Calculations on PtRhW [Imm2] with r2SCAN+SOC yield a calculated E_gap of 0.00 eV.
With PET-OMat-S (machine-learned potential), we obtain for PtScZn [I4mm] a formation energy of -0.86 eV/atom.
With DD-r2SCANH, we obtain for zinc silicon nitride [R3m] a calculated minimum direct energy gap of 2.389 eV.
Calculations on Ag2S2Sr [I41/amd] with PET-OMAD-S (machine-learned potential) yield a formation energy of -0.89 eV/atom.
With GGA-PBEsol, we obtain for CaIrO3-type magnesium metagermanate (biaxial ε∥ = +1%, (100) plane) a frequency of the lowest Γ-point optical mode (negative values denote imaginary frequencies) of 113.3 cm⁻¹, a mean high-frequency relative permittivity of 4.045 and a directionally averaged long-wavelength refractive index of 2.011. Experimentally, unstrained MgGeO3 (phase not stated) has a refractive index of 1.759 (at 589 nm, greatest principal value).
Calculations on BaIO6Rh [P312] with GGA-PBEsol yield a volume of 15.1 A^3/atom.
With GGA-PBEsol, we obtain for Zn2AgGa [P4/mmm] a volume of 15.5 A^3/atom.
Calculations on LaSSe [Cm] with HISS+SOC yield a calculated E_gap of 2.56 eV.
With SevenNet-l3i5 (machine-learned potential), we obtain for HfSi [F-43m] a volume of 28.4 A^3/atom. When HfSi (Pnma) is measured, the volume is 16.97 Å³/atom (diffraction).
Calculations on cubic aluminium nitride [F-43m] (uniaxial strain ε = +4.5% along [001]) with GGA-PBEsol yield a volume of 10.6 A^3/atom. In experiments on unstrained AlN (P63mc), the volume is 10.43 Å³/atom (diffraction).
With HSE06+D3(BJ), we obtain for 1T-titanium(IV) sulfide (remark: without LO-TO splitting) a highest phonon wavenumber at q = 0 (without LO–TO splitting) of 415 cm⁻¹.
Calculations on CdPb3S3Se [R3m] (lattice parameters set to CdHg3S3Se values) with r2SCAN meta-GGA yield a nearest-neighbor distance averaged over all atoms of 2.601 Å and an average Pb-site bond length (4 nearest neighbors) of 2.700 Å.